Calculated properties

At the r2SCAN meta-GGA level, a neutral vacancy on the vanadium sublattice (v$_{V}$) in Sn$_{2}$Mo$_{3}$V$_{3}$ in R32 (32-atom supercell) shows an average nearest-neighbor outward relaxation at the defect site of 0.006 Å and a largest atomic shift in the host crystal of 0.106 Å.

At the DFT (PBEsol) level, AlIrMn$_{2}$(110) surface in F$\bar{4}$3m (thickness t = 6.2 Å) shows a total magnetic moment per atom of 1.53 μB/atom.

At the MACE-MPA-0 (machine-learned potential) level, SnZnPb$_{2}$Se$_{2}$Te$_{2}$ in P$\bar{1}$ shows a formation energy per atom of -0.36 eV per atom.

At the r2SCAN meta-GGA level, M-yttrium tantalate in C2/c shows a volume per atom of 12.3 Å^3/atom. Experimentally, YTaO4 (P2/c) has a volume of 12.25 Å³/atom (diffraction).

At the DFT-LDA level, clinopyroxene FeNaGe$_{2}$O$_{6}$(110) surface (thickness t = 13.1 Å) (remark: not the ground state) shows an ionization potential of 6.65 eV.

At the MS-PBEl level, La on the Y site (La$_{Y}$) (4-fold site) in Y$_{3}$Si$_{2}$ in P4/mbm (substituted fraction x = 1/18) (remark: doubtful: it includes the strain energy of another functional's geometry) shows a substitutional energy of 0.77 eV.

According to HSE06 hybrid DFT, Y substituting for Zr in Zr3Ta2Ge3 in P63/mcm (1 in 12) has a substitutional energy of 0.17 eV.

At the r2SCAN meta-GGA level, a neutral C vacancy (site 1 of 2) in Hf4C3S in P63/mmc (48-atom cell, from the pure elements) shows an E$_{form}$ of 2.02 eV.

At the PET-OMat-S (machine-learned potential) level, Zn$_{2}$SrCs$_{2}$S$_{4}$ in C2/m shows a volume per atom of 29.0 Å^3/atom.

At the rVV10 level, TaW3S7Se in Cm shows a N(E) within ~0.4 eV of E$_{F}$ of 0.291 states/eV per atom.

At the HSE06 hybrid DFT level, Ga$_{2}$TiZr$_{2}$(100) surface in P4/mbm (thickness t = 7.0 Å) shows a total magnetic moment per atom of 0.50 μB/atom.

According to r2SCAN meta-GGA, P on the S site (P$_{S}$) in BiCa$_{2}$S in R$\bar{3}$m (substituted fraction x = 1/7) (remark: doubtful: the average over energy may be far from the value at the Fermi level itself, and can even change the other way) has a N(E) within ~0.4 eV of E$_{F}$ of 0.130 states/eV per atom.

According to r2SCAN meta-GGA, a neutral vacancy on the As sublattice (V$_{As}$) (site 2 of 3) in Al$_{6}$GaP$_{4}$As$_{3}$ in R3m (42-atom supercell, elemental reference states) has an E$_{form}$ of 4.46 eV.

At the mBEEF level, InPdPt in C2/m shows a N(E) within ~0.4 eV of E$_{F}$ of 0.364 states/eV per atom.

According to PET-MAD-S 1.6 (machine-learned potential), a neutral Zn-on-Mg antisite in MgLaCuZn in F-43m (32-atom cell, from the pure elements) has an E$_{form}$ of 0.22 eV.

According to HSE06 hybrid DFT, Zr on the Y site (Zr$_{Y}$) in In$_{9}$Y$_{2}$La in P4/mmm (substituted fraction x = 1/4) has a N(E) within ~0.4 eV of E$_{F}$ of 0.370 states/eV per atom.

At the r2SCAN meta-GGA level, SnAg$_{2}$CaS$_{4}$(100) surface in I$\bar{4}$2m (thickness t = 12.2 Å) shows an ionization potential of 5.86 eV.

At the r2SCAN meta-GGA level, vanadium on the In site (4-fold site) in In$_{7}$Pt$_{3}$ in Im$\bar{3}$m (substituted fraction x = 1/28) (remark: doubtful) shows a net magnetic moment of the simulation cell (spin only) of 3.198 Bohr magnetons.

At the mBEEF level, YSrSe$_{2}$F in P4/nmm shows a CBM effective mass of 0.38 m0.

According to GW (G0W0 from PBE), Ca on the Sr site (Ca$_{Sr}$) in cubic STO (substituted fraction x = 1/8) (remark: doubtful: the cell's symmetry or starting geometry may have kept it from a lower structure) has a calculated largest energy gap near the Fermi level of 2.864 eV and a calculated energy of the lowest unoccupied state relative to the highest occupied state of 2.864 eV. As measured, undoped SrTiO3 (Pm-3m) has a band gap of 3.2 eV (bulk).

According to HSE06 hybrid DFT, a neutral vacancy on the Mn sublattice (V$_{Mn}$) in Pt$_{7}$Mn in I4/mmm (32-atom supercell) has a N(E) within ~0.4 eV of E$_{F}$ of 0.664 states/eV per atom, a spin polarization ratio near the Fermi energy of -18.98 % and a maximum spin magnetic moment on a single atom of 4.502 Bohr magnetons.

At the MACE-MPA-0 (machine-learned potential) level, the (111) surface of CaTl3 in Pm-3m (16.5 Å film) shows a γ$_{surf}$ of 0.36 J m-2.

At the DFT (PBEsol) level, GaRuU(10$\bar{1}$0) surface in P$\bar{6}$2m (thickness t = 11.6 Å) shows a total magnetic moment per atom of 0.51 μB/atom.

At the DFT (PBEsol) level, BiAuPtBaSb(100) surface in P2$_{1}$/m (thickness t = 9.8 Å) shows a N(E) within ~0.2 eV of E$_{F}$ of 0.454 states/eV per atom.